DFT (r2SCAN) run on ZrTiCGe (space group P-6m2, hexagonal) finished: volume = 14.9 Å³/atom
DFT (r2SCAN) run on In3Co2Nb3 (space group P-62m, hexagonal) finished: volume = 17.3 Å³/atom
hybrid DFT (HSE06) run on CaPd2Zn2 (space group I4/mmm) finished: volume = 19.1 Å³/atom
SCAN+rVV10 run on ZnPdRhLi (space group F-43m, cubic) finished: volume = 12.9 Å³/atom
DFT (PBEsol) run on Ge4RuP4 (space group P1, triclinic) finished: volume = 17.9 Å³/atom
hybrid DFT (HSE06) run on Rh2MgCa2 (space group Immm, orthorhombic) finished: volume = 21.3 Å³/atom
rVV10 run on W2STeSe2 (space group Cm) (remark: doubtful: it relaxed to a cell whose proportions differ from the given one's by over 8%) finished: volume = 21.9 Å³/atom
MACE-MPA-0 (machine-learned potential) run on PtNi2Pb (space group I-4m2) finished: volume = 15.2 Å³/atom
r2SCAN-L run on HgLiSeI (space group R3m, rhombohedral) finished: volume = 31.1 Å³/atom
DFT-LDA run on CsH2As (space group Amm2, orthorhombic) finished: volume = 20.4 Å³/atom
hybrid DFT (HSE06) run on V4Pt (space group C2/m) finished: volume = 13.3 Å³/atom
DFT (r2SCAN) run on Cu2O (space group Pn-3m) finished: volume = 12.8 Å³/atom; vs experiment: volume 12.96 Å³/atom (diffraction)